| compound | symmetry | system | theory | volume [Å³ per atom] | observed |
|---|---|---|---|---|---|
| AlSb | F-43m | +1.5% uniaxial strain along [001] | PET-OMat-S (machine-learned potential) | 30.4 | unstrained AlSb (F-43m): volume 28.86 Å³/atom (diffraction) |
| fcc La | Fm-3m | - | DFT-r2SCAN | 37.6 | volume 37.13 Å³/atom (diffraction) |
| tetragonal PbTiO₃ | - | - | DFT-r2SCAN | 13.1 | volume 12.66 Å³/atom (90 K, diffraction) |
| body-centered cubic Na | - | at 8 GPa | DFT-PBEsol | 23.3 | Na (Im-3m) at ambient pressure: volume 39.49 Å³/atom (293 K, diffraction) |